InAl4P3As2 (R3m); DFT (r2SCAN); computed smallest direct gap 2.292 eV
ordered In0.75Ga0.25P0.75As0.25 (Pm); N12-SX; computed smallest direct gap 1.440 eV
BiPO4 (Cmcm); hybrid DFT (HSE06); computed smallest direct gap 5.503 eV
ordered Sc0.75Ga0.25N (I4/mmm), at 10 GPa; TASK; computed smallest direct gap 1.365 eV
ordered Mg0.5Zn0.5O (P-6m2), uniaxially strained by +2.4% along [1-100]; hybrid DFT (HSE06); computed smallest direct gap 3.716 eV [lab value: Mg0.5Zn0.5O (alloy, P63mc): band gap = 4.5 eV (film)]
SrSn2S3 (I4/mmm); hybrid DFT (HSE06) (remark: doubtful); computed smallest direct gap 0.522 eV
ordered Mg0.5Cd0.5S0.5Se0.5 (P3m1), at 1 GPa; M06-SX; computed smallest direct gap 2.369 eV
ordered Ga0.5Al0.5BN2 (Amm2), -1.5% (001) biaxial strain; hybrid DFT (HSE06); computed smallest direct gap 4.634 eV; energy relative to the unstrained cell 6.333 meV/atom; mean in-plane stress, positive in tension -8.181 GPa
ordered In0.25Ga0.5Al0.25P (P-4m2), -0.5% (001) biaxial strain; optB86b-vdW; computed smallest direct gap 1.347 eV
GeSiC2 (P-6m2), +0.5% uniaxial strain along [1-100]; HSE06+D3(BJ); computed smallest direct gap 2.420 eV
TlPbGaCl6 (P3); DFT (PBEsol); computed smallest direct gap 3.187 eV
orthorhombic barium titanium oxide; hybrid DFT (HSE06); computed smallest direct gap 4.191 eV [lab value: BaTiO3 (tetragonal, P4mm): smallest direct gap = 3.05 eV (single crystal, 298 K, from k^2 extrapolation, optical absorption edge)]
thallium indium telluride (I-4m2); TPSSh; computed smallest direct gap 1.329 eV
PbTi2O5 (Pmmn), at 4.5 GPa; DFT (LDA); computed smallest direct gap 1.985 eV
ordered AlP0.4As0.6 (I-4m2), +2% biaxial (110) strain at constant perpendicular cell length; r²SCAN+D3(BJ)-ATM; computed smallest direct gap 1.920 eV
Cs3H2F (Immm), +1.5% (001) biaxial strain; SCAN+rVV10; computed smallest direct gap 3.120 eV
PbZn3SSe3 (Cm); TASK; computed smallest direct gap 2.965 eV
Pb5S3Te2 (C2/m); optB88-vdW; computed smallest direct gap 0.778 eV
SnGeSi6 (Pmm2), at 4 GPa; ωB97X; computed smallest direct gap 5.168 eV
KCu3SSe (P3m1); HSE03; computed smallest direct gap 2.527 eV; hole mass (harmonic mean over directions) 0.706 m_e
In2Ga2P3Sb (Amm2); hybrid DFT (HSE06); computed smallest direct gap 0.276 eV; shear modulus (Hill average) 38.31 GPa; Young's modulus (Hill average) 96.58 GPa; Poisson's ratio (Hill average) 0.260; Vickers hardness (empirical estimate) 5.785 GPa; longitudinal speed of sound in a polycrystal 4.942 km/s
8H-zinc(II) sulfide, at 12 GPa; hybrid DFT (HSE06); computed smallest direct gap 3.962 eV [lab value: ZnS (8H, P63mc) at ambient pressure: band gap = 3.83 eV]
ordered Ba0.25Sr0.75SnO3 (P4/mmm); HSE12s; computed smallest direct gap 4.100 eV
BeHgZnSe3 (Imm2); DSH; computed smallest direct gap 2.062 eV
ZnGeS2 (R3m); hybrid DFT (HSE06); computed smallest direct gap 2.111 eV
Na2CdSnS4 (I-4), [110], [001] shear strain component = +1.12%; DFT (PBEsol); computed smallest direct gap 1.884 eV
ZnSiPSb (I2_12_12_1), fixed ZnSiPAs cell; rSCAN; computed smallest direct gap 0.585 eV
magnesium metaniobate (C2/m), fixed MgV2O6 cell; DFT (PBEsol); computed smallest direct gap 4.075 eV [lab value: unstrained MgNb2O6 (Pbcn): optical gap = 4.2 eV (single crystal, 15 K, optical absorption edge)]
Ca3S2Se (P-3m1), -3.6% biaxial (10-10) strain at constant perpendicular cell length; r²SCANh; computed smallest direct gap 3.749 eV
SrBeSbH (P3m1), uniaxially strained by +3% along [0001]; SOGGA11; computed smallest direct gap 2.323 eV
yttrium orthoniobate (I4_1/amd), fixed YVO4 cell; hybrid DFT (HSE06); computed smallest direct gap 5.853 eV [lab value: YNbO4 (C2/c): optical gap = 4.4 eV (at an unstated temperature, from Tauc plots of transmittance, on a single crystal)]
ordered Cd0.4Hg0.4Zn0.2S (R3m), +1.5% (0001) biaxial strain; hybrid DFT (HSE06); computed smallest direct gap 1.154 eV; energy relative to the unstrained cell 3.516 meV/atom; mean in-plane stress, positive in tension 1.518 GPa